[HSE06] strontium peroxide (C2/c, monoclinic): volume = 15 Å³ per atom; vs experiment: SrO2 (I4/mmm): volume = 13.76 Å³/atom (diffraction)
[PBEsol] Al2CaC2 (P-3m1, trigonal): volume = 13 Å³ per atom
[PBEsol] PbSn3La4O4 (I4mm, tetragonal): formation energy = -2.2 eV per atom
[PET-OMAD-S (machine-learned potential)] PdAl (R-3m): volume = 14 Å³ per atom
[r2SCAN] InCuSSe (I2_12_12_1, orthorhombic): lattice constant a = 5.653 Å, lattice constant b = 5.662 Å, lattice constant c = 11.41 Å, density = 5.263 g/cm³, mean distance to the nearest neighbour = 2.386 Å, shortest distance from In to its first shell of neighbours = 2.517 Å
[BEEF-vdW] Pb2BaO3 (C2/c, monoclinic): formation energy = -1.7 eV per atom
[r2SCAN+SOC] Ba2ZnIn3 (Cm): calculated band gap = 0.0 eV
[PBEsol] Ti2LaBaO5 (P4/mmm, tetragonal): volume = 13 Å³ per atom
[r2SCAN] zinc-blende BeSe (F-43m): volume = 17 Å³ per atom
[SCAN+rVV10] CuPtTi (P-6m2, hexagonal): formation energy = -0.7 eV per atom
[WC] CdAgRbTe2 (I-4m2, tetragonal): hole mass (harmonic mean over directions) = 0.973 m_e
[MACE-MPA-0 (machine-learned potential)] Sn2Ir2Sm (I4/mmm, tetragonal) (remark: without LO-TO splitting): highest zone-center phonon = 223 cm⁻¹
[r2SCAN] SrMgPtGe2 (I-4m2), +2.25% biaxial strain in the (001) plane: lowest optical phonon at the zone centre (negative if imaginary) = 59.44 cm⁻¹
[r2SCAN] NbSc2LiO6 (R3, rhombohedral), +3% (0001) biaxial strain (remark: without LO-TO splitting): highest zone-center phonon = 708 cm⁻¹
[r2SCAN] K2CsBr3 (Immm, orthorhombic): lattice constant a = 4.804 Å, lattice constant b = 6.941 Å, lattice constant c = 14.60 Å, density = 3.075 g/cm³, mean distance to the nearest neighbour = 3.327 Å, shortest distance from Br to its first shell of neighbours = 3.272 Å
[mBJ] zincblende indium nitride, +1.6% (001) biaxial strain: calculated smallest direct gap = 0.491 eV; vs experiment: unstrained InN (zincblende, F-43m): band gap = 0.61 eV (direct)
[r2SCAN+D3(BJ)] AlZn2Rh4Ti (P4/mmm, tetragonal): volume = 13 Å³ per atom
[LDA] Pt2ZrS4Se2 (Cm, monoclinic) (remark: doubtful: the cells may differ in a second way, such as a distortion that only some of them made, so their differences needn't come from the stated change): hole mass (harmonic mean over directions) = 1.863 m_e
[vdW-DF-cx] Zn3CdAl2P2N8 (P1): calculated band gap = 2.3 eV
[HSE06] Ga4InP2Sb3 (R3m, rhombohedral), under 2 GPa: volume = 26 Å³ per atom
[r2SCAN] PbZnAs2 (R3m, rhombohedral): volume = 27 Å³ per atom
[OFR2] Au2HfSr (P4/mmm, tetragonal): formation energy = -0.5 eV per atom
[PET-OMAD-S (machine-learned potential)] Cu8Ag (I4/mmm, tetragonal), +0.8% (001) biaxial strain: energy relative to the unstrained cell = 0.373 meV/atom, mean in-plane stress, positive in tension = 0.611 GPa
[r2SCAN] CuAgHgSiTe4 (I-4): transverse speed of sound in a polycrystal = 1.714 km/s, elastic Debye temperature = 184.7 K